DFT results

When a (001) slab of magnesium tantalate (MgTa2O6) [#136] (film 13.8 angstroms in thickness) is calculated with HSE06@PBE, the electron affinity is 4.04 eV.

When a (110)-oriented antifluorite rubidium selenide surface [#225] (film 23.0 angstroms in thickness) is calculated with GGA-PBE, the surface energy is 0.21 J/m².

We ran GGA-PBE on a neutral Co-on-Ta antisite defect (Co_Ta) in half-Heusler CoSbTa (24-atom host supercell) and found that its mean outward shift of the defect site's first shell of neighbours is 0.144 Å and its largest shift of a host atom is 0.144 Å.

We ran GGA-PBE on an isolated sheet of HfSSe (remark: doubtful) and found that its electron affinity is 5.08 eV.

We ran PET-OMAD-S (machine-learned potential) on a neutral Al vacancy in NiCuAl [Imm2] (27-atom cell, from the pure elements) and found that its formation energy is 2.50 eV.

We ran r2SCAN meta-GGA on MgO4Zn3 [#38] and found that its volume is 12.4 Å³ per atom.

When a (010)-oriented BC5Li surface [#38] (film 11.5 angstroms in thickness) is calculated with PBEsol+D3(BJ), the electron affinity is 4.76 eV.

When LiNbO3-type manganese metastannate is calculated with GGA-PBEsol, the largest spin moment on one atom is 3.896 μB.

We ran GGA-PBEsol on MAX-phase CGaTi2 and found that its density of states within about 0.4 eV of the Fermi level is 0.375 states/eV per atom.

When a (001)-oriented germanium-I surface (8.6 Å film with H-terminated surfaces) is calculated with DFT-LDA, the ionization potential is 4.87 eV.

We ran SevenNet-0 (machine-learned potential) on the (110) surface of AgCd [Pm-3m] (11.7 Å film) and found that its surface energy is 0.59 J/m².

When a (001)-oriented B1 scandium nitride surface (film 11.3 angstroms in thickness) is calculated with GGA-PBEsol, the density of states within about 0.2 eV of the Fermi level is 0.015 states/eV per atom.

When bulk GaInO3 (β-Ga2O3 type, C2/m) is measured, the band gap is 3.3 eV (approximate). We ran HSE06@PBE on a (100)-oriented beta-GaInO3 surface (film 19.4 angstroms in thickness) (remark: doubtful: differences from other cells or methods may come from unequal k-meshes, smearings or other settings) and found that its theoretical smallest direct gap is 3.097 eV.

We ran vdW-DF on a neutral Si vacancy (V_Si) (site 1 of 2) in kyanite (Al2O5Si) (32-atom host supercell) and found that its net spin moment of the cell is 4 μB and its largest spin moment on one atom is 0.904 μB.

We ran DFT-LDA on AlCMoTi [#187] and found that its density of states within about 0.4 eV of the Fermi level is 0.477 states/eV per atom.

We ran r2SCAN meta-GGA on a (001)-oriented Ge7Si surface [#12] (8.0 Å film with H-terminated surfaces) and found that its theoretical smallest direct gap is 1.435 eV.

We ran GGA-PBE on a (110)-oriented Ge4NbTi surface [#22] (film 6.6 angstroms in thickness) and found that its surface energy is 1.28 J/m².

We ran RPBE on a neutral Cd-on-Te antisite defect (Cd_Te) (next to 1 Cd, 1 Pb and 4 Sn) in CdPb2Sn3Te6 [#123] (relative to the pure elements, supercell of 24 atoms) (remark: doubtful: it includes the strain energy of another functional's geometry) and found that its formation energy is 1.28 eV.

When a neutral S-on-Se antisite defect (S_Se) (site 1 of 2) in Hf2SSe2Te [#156] (relative to the pure elements, supercell of 24 atoms) is calculated with r2SCAN+rVV10+SOC (remark: doubtful: it includes the strain energy of another functional's geometry), the formation energy is -0.45 eV.

We ran vdW-DF2 on ScInN2 [C2/m] and found that its formation energy is -0.91 eV per atom.

When CaMgMn3O8 [#8] is calculated with GGA-PBEsol, the largest spin moment on one atom is 2.751 μB and the energy of mixing from Ca2Mn3O8 and Mg2Mn3O8 in the C2/m structure is 15.53 meV/atom.

When CdMgO3Zn [#156] is calculated with GGA-PBE (remark: without LO-TO splitting), the highest zone-center phonon frequency is 510 cm⁻¹.

We ran SCAN on Ca2MgWO6 [P21/c] (remark: doubtful: it includes the strain energy of another functional's geometry) and found that its energy of mixing from Ca3WO6 and Mg3WO6 in the P21/c structure is -69.42 meV/atom.

When the (100) surface of orthorhombic MgGeN2 [Pna21] (13.7 Å film) is calculated with HSE06@PBE, the electron affinity is 3.06 eV.

When a (010)-oriented CdO3Zn2 surface [#44] (film 20.4 angstroms in thickness) is calculated with PBE0@PBE, the electron affinity is 5.50 eV.

We ran GGA-PBEsol on a neutral H interstitial defect (H_i) in AsCd2P3 [#5] (24-atom host supercell) and found that its largest shift of a host atom is 0.622 Å.

In the lab, In (I4/mmm) shows a plasma energy of 10.9 eV (unrestricted Drude plus two-Lorentz fit). When In [I4/mmm] is calculated with AM05, the density of states within about 0.4 eV of the Fermi level is 0.425 states/eV per atom, the Drude plasma energy (mean over directions) is 10.84 eV, the Drude plasma energy (in the basal plane) is 10.97 eV, the Drude plasma energy (along c) is 10.57 eV, the resistivity times mean free path, ρλ (mean over directions) is 6.765 10⁻¹⁶ Ω m² and the resistivity times mean free path, ρλ (in the basal plane) is 6.583 10⁻¹⁶ Ω m².

We ran GGA-PBEsol on a (010)-oriented CGe4Si3Sn2 surface [#44] (film 6.0 angstroms in thickness) (remark: doubtful: it includes the strain energy of another functional's geometry) and found that its surface energy is 0.97 J/m².

We ran r2SCANh on AsIn4P3 [#215] and found that its theoretical band gap is 1.06 eV.

We ran GGA-PBEsol on CsKS [#216] and found that its volume is 38.2 Å³ per atom.

When As3SbSc4Se8Te4 [#160] is calculated with PBE+D3(BJ), the volume is 24.6 Å³ per atom.

We ran GGA-PBE on the (001) surface of Li4NF [I41/a] (9.8 Å film) and found that its electron affinity is 1.49 eV.